Computed values

Formula & Space group & System & Functional & Remark & Result & observed \\
\hline
SrGaP & P4/nmm, tetragonal & - & OFR2 & - & density of states within about 0.2 eV of the Fermi level 0.212 states/eV per atom & - \\
monoclinic aluminium niobate & C2/m, monoclinic & - & DFT-PBEsol & - & computed smallest direct gap 3.836 eV & - \\
WTaRuNi & Pmmm, orthorhombic & - & DFT-PBEsol & - & Poisson's ratio (Hill average) 0.332; longitudinal speed of sound in a polycrystal 5.206 km/s; transverse speed of sound in a polycrystal 2.613 km/s; elastic Debye temperature 360.7 K & - \\
V$_2$Mo$_3$ & R$\bar{3}$m, rhombohedral & - & PET-OMat-S (machine-learned potential) & - & lowest optical phonon at the zone centre (negative if imaginary) 201.1 cm⁻¹ & - \\
β-tin(IV) nitride & - & - & DFT (r2SCAN) & - & electron effective mass 0.11 electron masses & - \\
Cs$_2$HgGeCl$_6$ & Fm$\bar{3}$m, cubic & - & PET-MAD-S 1.6 (machine-learned potential) & without LO-TO splitting & highest zone-center phonon 236 cm⁻¹ & - \\
Cs$_4$Br$_3$I & Cmmm, orthorhombic & - & GAM & - & electron effective mass 0.36 electron masses & - \\
CaCdF$_4$ & P4/mmm, tetragonal & - & BEEF-vdW & - & volume 14.3 Å³ per atom & - \\
VFeCoGa & F-43m & - & DFT-PBEsol & - & lowest optical phonon at the zone centre (negative if imaginary) 213.8 cm⁻¹ & - \\
PtAu2 & P-3m1 & - & PBEsol+SOC & without LO-TO splitting & highest zone-center phonon 151 cm⁻¹ & - \\
stishovite (silicon dioxide) & P4$_2$/mnm, tetragonal & uniaxial [100] strain of -3% & BKS (force field) & - & volume 7.5 Å³ per atom & unstrained SiO2 (P42/mnm): volume = 7.77 Å³/atom (diffraction) \\
RbYTe$_2$ & R$\bar{3}$m, rhombohedral & - & PET-OMat-S (machine-learned potential) & - & elastic constant C44 17.22 GPa; Poisson's ratio (Hill average) 0.246; longitudinal speed of sound in a polycrystal 3.220 km/s; transverse speed of sound in a polycrystal 1.869 km/s; elastic Debye temperature 183.6 K & - \\